compound & symmetry & system & experiment & functional & remark & result \\
\hline
ordered BaTa0.5Nb0.5O3 & P4/mmm, #123 & - & - & N12 & - & ΔEf -2.85 eV/atom \\
alpha-Ga2O3 & R-3c & - & Ga2O3 (R-3c): refractive index = 2.01 (film, 269 nm, at 633 nm, spectroscopic ellipsometry) & HSE06+BSE & - & reflectivity at 589 nm 12.53 %; n(589 nm) 2.096 \\
La2RuScSe6 (lanthanum ruthenium scandium selenide) & Fm-3m, #225 & at 1 gigapascals & - & CHGNet 0.3.0 (machine-learned potential) & - & volume 24.2 Å³ per atom \\
Ni4GaSn2Sb & I4/mmm & - & - & PBEsol & without LO-TO splitting & ω_max(Γ) 228 1/cm \\
vacancy-ordered double perovskite Rb2SeBr6 & - & [111] axis strained uniaxially by +2.4% & - & SevenNet-l3i5 (machine-learned potential) & - & volume 36.1 Å³ per atom \\
Fe-Pt-Ni compound Fe5Pt4Ni & P4/mmm, #123 & uniaxial [001] strain of +1.5%, laterally clamped & - & PBEsol & - & mean NN distance 2.615 angstrom; shortest Fe–neighbor distance in the first coordination shell 2.512 angstrom; longest Fe–X distance (X = first-shell neighbor) 2.679 angstrom \\
InGaAl10N10As2 & P1 & - & - & r²SCAN & - & calculated energy band gap 0.00 eV \\
wolframite-type NiMoO4 & - & -3% (001) biaxial strain & - & PBEsol+U & - & magnetic moment 0.33 μB/atom \\
CClN & Pmmn & at 1.5 GPa & - & mBEEF & doubtful & harmonic average of the effective mass of holes over crystal directions 3.643 m_e \\
RbReF6 & R-3m & - & - & r²SCAN & - & volume 16.3 Å³ per atom \\
InGa3Al3As7 & R3m & -1.5% biaxial strain in the (0001) plane & - & PET-OMat-S+D3(BJ) (machine-learned potential) & - & volume 23.1 Å³ per atom \\
BaZnO2 (barium zinc oxide) & P3121, #152 & - & - & HSE06 & - & calculated energy band gap 3.96 eV \\